## NiAs-type CrTe, (11$\bar{2}$0) plane strained biaxially by +1.2%
SevenNet-l3i5 (machine-learned potential) results
V/N: 23.6 Å^3/atom
experimental value: unstrained CrTe (P63/mmc): volume 21.31 Å³/atom (diffraction)